Computed values

r2SCAN meta-GGA predicts that FePd2Pt5 (I4/mmm) (at 1.5 GPa) has a reflectance at 589 nm of 72.89 %, a refractive index at 589 nm of 2.611, an extinction coefficient at 589 nm of 5.049, a refractive index at 193 nm of 1.207 and an extinction coefficient at 193 nm of 1.563. HSE06 hybrid DFT predicts that Rh4Zr4SbAs3 (P-43m, No. 215) (-1.5% uniaxial strain along [001]) has a theoretical band gap of 1.55 eV. r2SCAN meta-GGA predicts that hexagonal TiB2 (+2.25% shear strain between [1-100] and [11-20]) has a density of states within about 0.2 eV of the Fermi level of 0.129 states/eV per atom, an energy relative to the unstrained cell of 4.125 meV/atom and a shear stress of 6.897 GPa. rev-vdW-DF2 gives As2S3 (P-1, No. 2) a volume of 24.3 Å³/atom. Measurements on it find a volume of 24.42 Å³/atom (diffraction).